MACE-MPA-0 (machine-learned potential) predicts that RbSn2As3O12 (space group R-3) has an elastic constant C44 of 45.43 GPa, a Poisson's ratio (Voigt–Reuss–Hill average) of 0.199, a polycrystalline longitudinal sound velocity of 4.646 km s⁻¹, a transverse sound velocity vt of the polycrystalline aggregate of 2.848 km s⁻¹ and a ΘD (elastic) of 375.7 K.
SevenNet-l3i5+D3(BJ) (machine-learned potential) predicts that Sc2YAlO6 (space group P-6m2) has an elastic constant C44 of 66.76 GPa, a Poisson's ratio (Voigt–Reuss–Hill average) of 0.356, a polycrystalline longitudinal sound velocity of 7.626 km s⁻¹, a transverse sound velocity vt of the polycrystalline aggregate of 3.607 km s⁻¹ and a ΘD (elastic) of 522.6 K.
PBE+D3(BJ) predicts that BiSbSe3 (space group R3m) has an elastic constant C44 of 29.93 GPa.
PET-OMAD-S (machine-learned potential) predicts that aluminium thiophosphate (space group I-4) has an elastic constant C44 of 26.05 GPa, a Poisson's ratio (Voigt–Reuss–Hill average) of 0.231, a polycrystalline longitudinal sound velocity of 4.374 km s⁻¹, a transverse sound velocity vt of the polycrystalline aggregate of 2.586 km s⁻¹ and a ΘD (elastic) of 304.3 K.
PET-OMat-S (machine-learned potential) predicts that In3Sc2AlN6 (space group P31m) has an elastic constant C44 of 55.25 GPa, a Poisson's ratio (Voigt–Reuss–Hill average) of 0.316, a polycrystalline longitudinal sound velocity of 6.402 km s⁻¹, a transverse sound velocity vt of the polycrystalline aggregate of 3.320 km s⁻¹ and a ΘD (elastic) of 453.2 K.
EAM (force field) predicts that NiAgCu2 (space group R3m) has an elastic constant C44 of 26.21 GPa, a Poisson's ratio (Voigt–Reuss–Hill average) of 0.388, a polycrystalline longitudinal sound velocity of 4.114 km s⁻¹, a transverse sound velocity vt of the polycrystalline aggregate of 1.758 km s⁻¹ and a ΘD (elastic) of 249.4 K.
DFT (r2SCAN) predicts that Au (space group Fm-3m) has an elastic constant C44 of 26.03 GPa, a Poisson's ratio (Voigt–Reuss–Hill average) of 0.443, a polycrystalline longitudinal sound velocity of 3.103 km s⁻¹, a transverse sound velocity vt of the polycrystalline aggregate of 0.993 km s⁻¹ and a ΘD (elastic) of 129.4 K. As measured, it has a C44 of 42 GPa (fcc, 298 K), a Poisson's ratio of 0.44 (annealed), a longitudinal speed of sound of 3280 m/s, a transverse speed of sound of 1200 m/s (293 K, hard drawn) and a Debye temperature of 175 K (resistivity, electrical conductivity).
MACE-MPA-0 (machine-learned potential) gives wurtzite aluminium antimonide an elastic constant C44 of 22.46 GPa, a Poisson's ratio (Voigt–Reuss–Hill average) of 0.296, an empirically estimated Vickers hardness of 3.664 GPa, a polycrystalline longitudinal sound velocity of 4.510 km s⁻¹, a transverse sound velocity vt of the polycrystalline aggregate of 2.425 km s⁻¹ and a ΘD (elastic) of 259.6 K. Experimentally, AlSb (F-43m) has a Poisson's ratio of 0.268 (isotropic average of measured elastic constants), a Knoop hardness of 4 GPa, a longitudinal speed of sound of 4.85 km/s (298 K), a transverse speed of sound of 2.84 km/s and a Debye temperature of 292 K (referred to 0 K).